Simulation summary

According to DFT-PBE, a sheet of Pt4SeS3Te4 (remark: doubtful) has a valence band maximum below the vacuum level of 6.11 eV.

At the DFT-r2SCAN level, a neutral Sr vacancy in SrGa2H2 [P-3m1] (40-atom cell) shows a density of states within about 0.4 eV of the Fermi energy of 0.131 states/eV per atom.

At the MS2 level, a sheet of BN [P-6m2] (1 layer) shows a computed energy band gap of 4.92 eV. In experiments on BN (P-6m2), the optical gap is 6.15 eV (nanostructure, 1 layer, 4 K, deep-UV reflectance contrast).

At the HSEsol level, Cl_O (site 1 of 2) in ScBi2FeO6 [R3, No. 146] (16.7% Cl) (remark: not the ground state) shows a computed energy gap between occupied and unoccupied states of 1.972 eV, a net magnetic moment of the simulation cell (spin only) of 4 μB and a largest atomic spin magnetic moment of 3.341 μB.

According to PBE+D3(BJ), BiSb3I12 [R3, No. 146] has a crystal density of 5.331 g/cm³, a mean nearest-neighbour distance of 3.030 Å, an a-axis lattice constant of 7.425 Å, a cell parameter along the c axis of 41.05 Å, an average nearest-neighbor distance around Bi (CN = 6) of 3.091 Å and an average nearest-neighbor distance around Sb (CN = 6) of 3.036 Å.

At the HSE06@PBE level, Ca2NI [R-3m] shows a computed energy band gap of 3.51 eV.

According to DFT (LDA), the (10-10) surface of α-NaS [P-62m] (17.7 Å film) has a computed energy band gap of 0.21 eV.

At the r²SCAN+D3(BJ) level, neutral Sn_Se (next to 3 Sn) in SnPtSe4 [P-3m1, No. 164] (24-atom cell) shows a density of states within about 0.4 eV of the Fermi energy of 0.208 states/eV per atom.

At the DFT-PBEsol level, L10 CoPd shows a volume of 12.7 Å³ per atom.

At the DFT-r2SCAN level, NiGe(010) surface [Pmmn, No. 59] (5.0 Å film) (remark: doubtful: it includes the strain energy of another functional's geometry) shows a surface energy of 1.19 J/m².

According to DFT-PBE, AlCo(11-20) surface [P-6m2, No. 187] (8.1 Å film) (remark: doubtful: it includes the strain energy of another functional's geometry) has a surface energy of 2.18 J/m².

At the PBE+U level, an atomically thin sheet of GeCrTe3 shows a largest atomic spin magnetic moment of 3.414 μB.

At the DFT-PBEsol level, VNbS4(010) surface [Cmmm, No. 65] (8.3 Å film) shows a surface energy of 0.38 J/m².

At the DFT-PBEsol level, Sn2GeSTe2(11-20) surface [P3m1, No. 156] (6.3 Å film) shows a computed lowest direct bandgap of 0.500 eV.

At the SevenNet-0 (machine-learned potential) level, TaNb3N4 [C2, No. 5] shows a v_t (polycrystal) of 3.880 km/s and an elastic Debye temperature θ_D of 579.4 K.

According to WC, NbTiN2 [P3m1, No. 156] has a density of states within about 0.4 eV of the Fermi energy of 0.624 states/eV per atom.

At the DFT-PBEsol level, Hf3Zr2SnO2 [C2, No. 5] shows a volume of 17.3 Å³ per atom.

At the DFT-r2SCAN level, Bi_Si in fluorite-type CoSi2 [Fm-3m, No. 225] (1 in 16) shows a density of states within about 0.4 eV of the Fermi energy of 0.298 states/eV per atom.

At the DFT-PBEsol level, Rb2ZrF6 [P-3m1, No. 164] shows a highest Γ-point phonon frequency of the simulation cell of 566.1 cm-1.

At the DFT-HSE06 level, NaCl-type NaBr(110) surface (10.6 Å film) shows an electron affinity (EA) of 2.08 eV. Experiment gives NaBr (Fm-3m) an electron affinity of 0.4 eV (experimental parameter quoted from the review by Poole et al.).

According to DFT-PBE, zinc-blende InSb has a volume of 36.5 Å³ per atom. Measurements on it find a volume of 34.12 Å³/atom (diffraction).

According to RPBE, AuAg3(0001) surface [P6_3/mmc, No. 194] (4.7 Å film) (remark: doubtful) has a density of states within about 0.2 eV of the Fermi energy of 0.262 states/eV per atom.

According to PW91, the (100) surface of CuAs2 [Pnnm] (11.9 Å film) has a density of states within about 0.2 eV of the Fermi energy of 0.362 states/eV per atom.

According to DFT-PBE, zinc-blende GeC [F-43m, No. 216] has a computed largest energy gap near the Fermi level of 1.643 eV and a computed energy gap between occupied and unoccupied states of 1.643 eV.